Simulation summary

Within PBEsol, CuAg2Co [Pmm2] (pressure: 6 GPa) is found to have a net magnetic moment of 0.39 μB per atom.
Within PET-OMAD-S (machine-learned potential), In6PAs5 [P3m1] is found to have a volume of 27.8 Å³ per atom.
CrAgCs2Cl6 [P-3m1] ([11-20] axis strained uniaxially by -1%) was studied in PET-OMat-S (machine-learned potential), where its energy relative to the unstrained cell equals 0.166 meV/atom and its uniaxial stress, positive in tension equals -0.177 GPa.
ordered Ge0.25Si0.75O2 [Immm] (+6.75% shear deformation between [010] and [100]) was studied in PBEsol, where its lowest optical phonon at the zone centre (negative if imaginary) equals 193.6 cm⁻¹.
ordered W0.5Mo0.5 [Cmmm] (biaxial ε_∥ = -1.5%, (010) plane) was studied in EAM (force field) (remark: without LO-TO splitting), where its highest zone-center phonon frequency equals 283 cm⁻¹.
lanthanum dialuminide [Fd-3m] (fixed CaAl2 cell) was studied in PET-MAD-S 1.6 (machine-learned potential), where its lowest optical phonon at the zone centre (negative if imaginary) equals 94.58 cm⁻¹.
GeSi2C2Sn [Imm2] (biaxial ε_∥ = +1.5%, (010) plane) was studied in PBEsol, where its volume equals 15.0 Å³ per atom.
Within LDA, V3Sb2Se3 [P-62m] ([0001] axis strained uniaxially by -1.2%) is found to have a net magnetic moment of 0.46 μB per atom.
Within PBE, ordered Sn0.5Si0.5O2 [C2] (biaxial ε_∥ = -1%, (001) plane) (remark: doubtful) is found to have a hole mass (harmonic mean over directions) of 6.748 m_e.
Within PET-OMat-S (machine-learned potential), Zn2Pb2TeSe3 [Fmm2] is found to have a volume of 32.6 Å³ per atom.
Within PET-OMat-S (machine-learned potential), Al10CuTa [R-3] ([0001] axis strained uniaxially by -1%) is found to have a volume of 16.1 Å³ per atom.
Pt9Re [P-6m2] was studied in PBEsol, where its density of states within about 0.2 eV of the Fermi level equals 1.488 states/eV per atom.
orthorhombic barium orthosilicate [Pnma] (biaxial ε_∥ = +0.75%, (010) plane) was studied in PET-OMAD-S (machine-learned potential), where its energy relative to the unstrained cell equals 0.777 meV/atom and its mean in-plane stress, positive in tension equals 1.035 GPa.
Within PBE, Nb3Mo3CoAg [R3] (+0.75% biaxial strain in the (0001) plane) is found to have a volume of 16.3 Å³ per atom.
Within r2SCAN, Cr3Li2TeO8 [P6_3mc] is found to have a net magnetic moment of 0.57 μB per atom.
Within PBEsol, GaVC2 [P3m1] (-2.25% uniaxial strain along [0001]) is found to have a hole mass (harmonic mean over directions) of 0.725 m_e.
Ca2BiNbO6 [Pmm2] was studied in PBEsol, where its formation energy equals -2.38 eV per atom.
Within PET-MAD-S 1.6 (machine-learned potential), TiGeSi [Fdd2] is found to have a volume of 14.8 Å³ per atom.
CSi2O6 [C2] was studied in r2SCAN, where its volume equals 10.3 Å³ per atom.
Within HSE06@PBE, an ultrathin sheet of Bi2ZnTe4 (biaxially strained in plane by +3.6%) is found to have a calculated band gap of 0.90 eV.
ordered Ta0.5Nb0.5P [Pmm2] ([010] axis strained uniaxially by -1%) was studied in MACE-MPA-0 (machine-learned potential), where its energy relative to the unstrained cell equals 1.469 meV/atom and its uniaxial stress, positive in tension equals -3.054 GPa.
Within PBE, NiCo4Y [P-6m2] is found to have a volume of 13.7 Å³ per atom.
Mn8Nb6Be15 [Fm-3m] was studied in PBE, where its lattice constant a equals 10.87 Å.
HfTaNb2N4 [C2/m] (+2% uniaxial strain along [100]) was studied in PET-OMat-S (machine-learned potential), where its volume equals 11.3 Å³ per atom.
In2NP [P3m1] was studied in r2SCAN, where its density of states within about 0.2 eV of the Fermi level equals 0.097 states/eV per atom.
Within PBEsol, V3HfO8 [C222] is found to have a net magnetic moment of 0.25 μB per atom.
NiPd2PtSi4 [Pm] was studied in PBEsol, where its formation energy equals -0.63 eV per atom.
Within PBEsol, B2 AgMg is found to have a volume of 17.6 Å³ per atom. Experiment gives it a volume of 16.85 Å³/atom (diffraction).
Within PBE+D3(BJ), ReNbS4 [P-6m2] is found to have a net magnetic moment of 0.04 μB per atom.
Within PW91, AlGaB2N4 [P1] (P1 configuration, 58% heteroatomic pairs) is found to have an energy relative to the Cm order with 54% unlike pairs of -49.97 meV/atom.
Al2CuAgS4 [I-4] was studied in PBE+D3, where its mean electron effective mass equals 0.21 electron masses.
Within r2SCAN, rock-salt yttrium bismuthide is found to have a volume of 31.6 Å³ per atom.